Calculated properties

SiCl2F3I in Cmce, No. 64, external pressure of 1 GPa by rVV10 → conduction-band effective mass 1.25 m₀
MnCoPtAu6 in Cm by LDA → total magnetic moment per atom 0.69 Bohr magnetons per atom
TiPt2S2Se4 in P3m1, No. 156, lattice parameters set to ZrPt2S2Se4 values by r2SCAN+D3(BJ) → avg. NN distance r_NN 2.491 Å, mean Ti-site bond distance (CN = 6) 2.539 Å
In3B3N4As2 in Amm2, No. 38, lattice parameters set to Ga3B3N4As2 values by r2SCAN+D3(BJ) (remark: doubtful: the result may have an error that comes from the set-up or the analysis) → reflectance R at λ = 589 nm 16.68 %, real refractive index (589 nm) 2.291, extinction coefficient κ (λ = 589 nm) 0.410
Sc6CoSe2 in P-62m by r2SCAN → density of states within about 0.2 eV of the Fermi energy 1.128 states/eV per atom
Cs2WBr6 in Fm-3m by MACE-MPA-0 (machine-learned potential) → aggregate compressional wave velocity V_P 1.660 km/s, shear sound speed (polycrystalline) 0.982 km/s, Debye temperature (elastic) 96.48 K
HfMoZr4N6 in Pm, No. 6, uniaxial [001] strain of +2.4% by HISS+SOC → theoretical band gap 0.00 eV
A15 Nb3In, biaxially strained by -2% in the (001) plane by PET-OMAD-S (machine-learned potential) → atomic volume 17.9 Å³/atom [measured: unstrained Nb3In (Pm-3n): volume 18.64 Å³/atom (diffraction)]
CsRbCd2Bi2 in P4mm, No. 99 by HSE06 → theoretical band gap 0.00 eV
Ca2Sc3Se6 in C2/m, No. 12, lattice parameters set to Ca2Sc3S6 values by r2SCAN → Debye temperature (elastic) 384.7 K
Ba3ZrTi2O9 in Amm2, No. 38, biaxially strained by -1% in the (001) plane by PBEsol → a-axis lattice constant 4.022 Å, b-axis length 5.650 Å, c 17.24 Å, mass density 6.298 g cm⁻³, avg. NN distance r_NN 2.132 Å, shortest bond length from Ti to its first coordination sphere 1.911 Å
Ti2FeN in P63/mmc, No. 194 by PBEsol (remark: doubtful) → magnetocrystalline anisotropy K per atom (K > 0 for an easy axis) -0.019 meV atom⁻¹, magnetocrystalline anisotropy energy density (positive for an easy axis) -0.263 MJ/m³